With GGA-PBEsol, we obtain for Fe3Ni2 (C2/m) a lattice parameter a of 11.49 Å, a unit cell dimension b of 3.970 Å, a cell length c of 2.421 Å, a calculated density of 8.681 g cm⁻³, a mean nearest-neighbor separation of 2.400 Å and a lattice angle β of the conventional cell of 99.22 degrees.
With rev-vdW-DF2, we obtain for a Mg atom occupying a Sb lattice site in InSbSeTe2 (R3m) (25% Mg) a lattice parameter a of 4.156 Å, a cell length c of 29.71 Å, a ⟨dNN⟩ (dopant site, 6-fold coordination) of 2.895 Å and a ΔV_atom/V_atom of -1.706 %.
Measurements on Sn (Fd-3m) find a = 6.49 Å (α (grey, cubic)) and a density of 5.75 g/cm³ (grey tin, 293 K). Calculations on gray tin (elemental tin) with GGA-PBE yield a lattice parameter a of 6.655 Å, a calculated density of 5.351 g cm⁻³, a mean nearest-neighbor separation of 2.882 Å and a Sn–neighbour distance averaged over the 4 closest atoms of 2.882 Å.
Experiment gives MnGa4 (Im-3m) a = 5.596 Å (cubic PtHg4 type, 300 K, powder X-ray diffraction). With GGA-PBEsol, we obtain for MnGa4 (Im-3m) a lattice parameter a of 5.518 Å.
Calculations on a Cl atom occupying a S lattice site (site 2 of 7) in Mo4S7Se (Cm) (7.14% Cl) with PBE+D3(BJ) yield a lattice parameter a of 25.01 Å, a unit cell dimension b of 3.161 Å, a cell length c of 5.478 Å, a ⟨dNN⟩ (dopant site, 3-fold coordination) of 2.489 Å and a ΔV_atom/V_atom of -0.084 %.
With GGA-PBE, we obtain for an As atom occupying a Ge lattice site (site 3 of 3) in Ge3Si5 (P3m1) (1 in 12) a lattice parameter a of 3.936 Å, a cell length c of 12.93 Å, a ⟨dNN⟩ (dopant site, 4-fold coordination) of 2.464 Å and a ΔV_atom/V_atom of 0.070 %.
With GGA-PBEsol, we obtain for an Au atom occupying a Cd lattice site in defect chalcopyrite cadmium selenogallate (I-4) (1 in 5) a lattice parameter a of 5.747 Å, a cell length c of 10.69 Å, a ⟨dNN⟩ (dopant site, 4-fold coordination) of 2.561 Å and a ΔV_atom/V_atom of -0.471 %.
Calculations on an As atom occupying a Ge lattice site (site 2 of 5) in Ge5Si3 (P3m1) (1 in 20) with r²SCAN yield a lattice parameter a of 3.945 Å, a cell length c of 12.89 Å, a ⟨dNN⟩ (dopant site, 4-fold coordination) of 2.470 Å and a ΔV_atom/V_atom of 0.379 %.
Calculations on Sn substituting for In (site 1 of 6) in In6N5P (P3m1) (5.56% Sn) with GGA-PBEsol yield a lattice parameter a of 3.629 Å, a cell length c of 17.84 Å, an average nearest-neighbor distance at the doped site of 2.123 Å and a ΔV_atom/V_atom of 0.450 %.
With r²SCAN, we obtain for a Pb atom occupying an In lattice site (next to 4 As and 2 P) in AsIn3P2 (I4/mmm) (6.67% Pb) a lattice parameter a of 3.947 Å, a cell length c of 16.74 Å, a ⟨dNN⟩ (dopant site, 6-fold coordination) of 2.878 Å and a ΔV_atom/V_atom of 0.911 %.
With GGA-PBEsol, we obtain for CoFeNi (I4mm) a lattice parameter a of 2.453 Å and a cell length c of 10.64 Å.
Experiment gives Al2CaGe2 (P-3m1) a = 4.175, c = 7.173 Å (powder, X-ray diffraction). With GGA-PBE, we obtain for Al2CaGe2 (P-3m1) a lattice parameter a of 4.214 Å, a cell length c of 7.171 Å, a calculated density of 3.604 g cm⁻³, a mean nearest-neighbor separation of 2.663 Å and a closest atom–atom distance of 2.564 Å.
Calculations on Ag5CuSn2 (P21/m) with GGA-PBEsol yield a lattice parameter a of 5.938 Å, a unit cell dimension b of 4.661 Å, a cell length c of 10.10 Å and a lattice angle β of the conventional cell of 90.52 degrees.
Calculations on CoNiSi6Ti (P3m1) with GGA-PBE yield a lattice parameter a of 3.693 Å and a cell length c of 10.86 Å.
With r²SCAN, we obtain for CGe3 (P-6m2) a lattice parameter a of 3.618 Å and a cell length c of 12.31 Å.
In experiments on CoO2 (P-3m1), a = 2.822, c = 4.29 Å (powder, in situ X-ray diffraction). With PBE+D3(BJ), we obtain for O1-cobalt(IV) oxide a lattice parameter a of 2.815 Å and a mean nearest-neighbor separation of 1.876 Å.